DFT results

Formula, Symmetry, System, Method, Remark, Result, measured
wurtzite magnesium telluride, -, +3% biaxial strain in the (0001) plane, r2SCAN, -, strain component in the direction normal to (0001) -2.441 %, -
InGa3AlN5, R3m, "+1.6% biaxial strain in the (0001) plane, other dimensions held", HSE06, -, calculated band gap 1.91 eV, -
Ba2SrCa7Zn2, I4mm, -, PET-OMat-S (machine-learned potential), -, C44 11.36 GPa; isotropic Poisson ratio (VRH) 0.257; aggregate compressional wave velocity VP 3.338 km/s; S-wave velocity of the polycrystalline material 1.910 km/s; Debye temperature derived from elastic moduli 184.3 K, -
Th4N4I3Br, "I4mm, tetragonal", -, r2SCAN+SOC, -, volume 26.7 Å^3/atom, -
rhombohedral indium monoselenide, -, "-3% biaxial strain in the (0001) plane, other dimensions held", r2SCAN+D3(BJ), -, mean nearest-neighbor separation 2.614 Å; smallest first-neighbour distance of indium 2.613 Å; distance from In to its farthest first-shell neighbor 2.769 Å, -
Ta2Al3Pb, "Fmmm, orthorhombic", -, rVV10, -, volume 22.9 Å^3/atom, -
ScSbO4, "P2_1/c, monoclinic", -, r2SCAN, -, hole effective mass (harmonic mean over directions) 1.849 m₀; Hill shear modulus 103.6 GPa; isotropic Young's modulus in the Voigt–Reuss–Hill (VRH) scheme 264.5 GPa; isotropic Poisson ratio (VRH) 0.277; aggregate compressional wave velocity VP 7.897 km/s, -
ScRu6P4, P-6m2, -, PBEsol, -, ρ(300 K) 45.9 uOhm cm, -
Si7C, "Pmm2, orthorhombic", -2.4% uniaxial strain along [100], GFN1-xTB (tight binding), -, volume 18.6 Å^3/atom, -
tetragonal AIS, -, -, LDA, -, calculated band gap 0.18 eV, "band gap 1.87 eV (chalcopyrite, 300 K)"
Ca2MgBiAs, "Cmc2_1, orthorhombic", -, PBEsol, doubtful, "mean high-frequency relative permittivity 11.78; orientation-averaged phonon thermal conductivity at room temperature 1.304 W m⁻¹ K⁻¹; average κL at room temperature (isotopically pure) 1.317 W m⁻¹ K⁻¹; n_avg (long-wavelength limit, mean over directions) 3.432", -
MgCdSn2As4, "I-4, tetragonal", -, r2SCAN, -, volume 28.0 Å^3/atom, -
V2CGe MAX phase, -, +1.12% shear strain between [1-100] and [11-20], MS-PBEl, -, density of states within about 0.2 eV of the Fermi energy 0.589 states/eV per atom, -
V5Pd, "Cmmm, orthorhombic", -0.75% uniaxial strain along [001], r2SCAN+rVV10, -, calculated band gap 0.00 eV, -
Sc4GaN5, "Immm, orthorhombic", -, PBEsol, -, volume 10.9 Å^3/atom, -
kesterite Cu2ZnGeS4, I-4, +3% biaxial strain in the (110) plane, HSE06, -, calculated band gap 1.82 eV, "unstrained Cu2ZnGeS4 (I-4): band gap 2.25 eV (single crystal, spectroscopic ellipsometry at room temperature)"
LiSmS2, R-3m, +1.12% shear strain between [0001] and [11-20], HISS, -, largest atomic spin magnetic moment 4.999 Bohr magnetons, -
Sc2Ru2Al, "Immm, orthorhombic", on the lattice of Sc2Co2Al, r2SCAN, -, wavenumber of the lowest-lying optical phonon at the Brillouin zone centre (negative if imaginary) 105.8 cm^-1, -
LiInGe2O6, "R3, rhombohedral", -, r2SCAN+rVV10, -, electron effective mass m* 0.28 m₀, -
1T-VSe2, P-3m1, +1% uniaxial strain along [0001], r2SCAN+D3(BJ), -, wavenumber of the lowest-lying optical phonon at the Brillouin zone centre (negative if imaginary) 124.4 cm^-1, -
AuPd, "I4_1/amd, tetragonal", -, r2SCAN, -, volume 16.2 Å^3/atom, -
Al2Ga2TiO8, C2/m, -, HSEsol, -, bulk modulus B 192 GPa, -
PoTeSe4, "P2/m, monoclinic", +3.6% shear strain between [100] and [010], r2SCAN+D3(BJ), -, calculated direct band gap 0.354 eV, -
Ba2Nb2O7, "C2/m, monoclinic", at 8 GPa, r2SCANh, -, calculated band gap 4.52 eV, -